formula; symmetry; system; functional; remark; result; experimental value
Si2CGe; Pmm2; phosphorus-for-silicon substitution (next to 4 Ge), 6.25% P-doped; optB88-vdW; -; electronic density of states near the Fermi level (within about 0.4 eV) 0.159 states/eV per atom; -
tiemannite (HgSe); -; (110) slab, 10.9 Å thick layer; GGA-PBEsol; -; VBM depth below vacuum 5.24 eV; HgSe (F-43m): ionisation energy 5.8 eV (photoelectric threshold)
InTe; R3m; sheet, 2 layers; PBE0@PBE; -; theoretical band gap 2.03 eV; InTe (P63/mmc): band gap 2.1 eV (film, 1 layer, scanning tunnelling spectroscopy)
ordered Mg0.375Cd0.125Zn0.5Se; P3m1; -; revPBE+D3(BJ); -; me* 0.12 m0; -
ordered Ge0.2Si0.8; Cm; arsenic-for-germanium substitution (site 2 of 2), 1/6 substitution; r²SCAN; -; substitution energy E_sub 0.57 eV; -
PdPtTe4O10; P-1; 2D form, number of layers: 2; rVV10; -; cleaving energy 0.91 J m⁻²; -
Mg2HfSiO6; R3; neutral magnesium-on-silicon antisite, 40-atom supercell, referenced to the pure elements; GGA-PBEsol; -; E_f 5.62 eV; -
AlSb; F-43m; (110) surface, 19.5 Å film; MACE-MPA-0+D3(BJ) (machine-learned potential); -; surface energy 0.74 J m⁻²; -
ordered Mg0.25Cd0.5Zn0.25O; Amm2; -; PBE+D3(BJ); -; volume per atom 14.9 Å^3/atom; -
ordered Ga0.8Al0.2As(100) surface; I-4; 18.2 Å thick layer; GGA-PBEsol; doubtful: it includes the strain energy of another functional's geometry; surface energy 1.00 J m⁻²; -
Hf2TiSnS8; Cm; 2D form, 1-layer slab; r²SCAN; doubtful: it includes the strain energy of another functional's geometry; E_form -1.37 eV per atom; -
InGaAsBi(11-20) surface; R3m; 13.2 Å thick layer; PBE0; -; VBM depth below vacuum 4.95 eV; -
PdTe2; -; thin (10-10)-oriented layer, ~11 Å thick, outermost Te replaced by Cl; GGA-PBE; -; E_vac − EF 5.95 eV; -
ordered LiAl0.5In0.5W2O8; C2; -; GGA-PBE; -; mixing energy relative to LiAlW2O8 and LiInW2O8 in the P2 structure 11.98 meV atom⁻¹; -
Rh2Bi; Fm-3m; lead-for-bismuth substitution, 1/8 substitution; rev-vdW-DF2; doubtful: it includes the strain energy of another functional's geometry; substitution energy E_sub 0.53 eV; -
NbW2GeSi5; Cm; -; GGA-PBE; -; electronic density of states near the Fermi level (within about 0.4 eV) 0.240 states/eV per atom; -
ordered Ge1.5Si1.5N4; P-6; oxygen-for-nitrogen substitution (next to 3 Ge), 6.25% O-doped; r²SCAN; doubtful: the moment doesn't fit the electron count, so bands are partly filled on this k-mesh; "total spin moment per cell 0.851 μ_B; largest atomic spin magnetic moment 0.091 μ_B"; -
α-ThSi2-type SrSi2(100) surface; -; 4.4 Å thick layer; GGA-PBEsol; -; E_vac − EF 2.92 eV; -
CoC2N2S2; C2/m; 2D form, 1-layer slab; rev-vdW-DF2; -; E_vac − EF 4.83 eV; -
SnPb3O4; -; 2D form; GGA-PBE; -; theoretical band gap 2.44 eV; -
hexagonal close-packed Al; -; -; WC; -; electronic density of states near the Fermi level (within about 0.4 eV) 0.407 states/eV per atom; -
Fe3Ni(010) surface; Cmmm; 5.8 Å thick layer; optB86b-vdW; -; net spin moment 2.16 μB/atom; -
MnP-type NiSi; Pnma; (100) surface, 13.0 Å film; r²SCAN; -; theoretical band gap 0.00 eV; bulk NiSi (Pnma): band gap 0 eV (metallic, no gap)
Cu3TaSe2S2; Cmm2; -; rSCAN; doubtful: it includes the strain energy of another functional's geometry; mixing energy relative to Cu3TaS4 and Cu3TaSe4 in the P-43m structure -3.392 meV atom⁻¹; -
Ge2SSe; -; sheet; GGA-PBEsol; -; EA 3.45 eV; -
CaPd2Ge2; I4/mmm; (100) surface, 8.7 Å film; GGA-PBE; -; surface energy 0.92 J m⁻²; -
PtPdSi2; Pmn21; neutral palladium-on-platinum antisite, 32-site supercell; GGA-PBEsol; -; electronic density of states near the Fermi level (within about 0.4 eV) 0.277 states/eV per atom; -
Ge2SiC(11-20) surface; P3m1; 8.8 Å thick layer; LDA; doubtful: it includes the strain energy of another functional's geometry; surface energy 0.61 J m⁻²; -
HfSe2; P63/mmc; 2D form, number of layers: 3; PBE+D3(BJ); -; theoretical band gap 0.27 eV; bulk HfSe2 (CdI2 type, P-3m1): band gap 1.13 eV (indirect, optical absorption)
MgScPtSi; P63mc; (10-10) surface, 7.5 Å film; PW91; -; electronic density of states near the Fermi level (within about 0.2 eV) 0.439 states/eV per atom; -
wurtzite CdS(11-20) surface; -; 4.1 Å thick layer; GGA-PBE; -; EA 3.60 eV; CdS (P63mc): electron affinity 4.5 eV (approximate value)
ordered Ga0.5Al0.5P(010) surface; Pmc21; 20.2 Å thick layer; GGA-PBE; -; surface energy 0.62 J m⁻²; -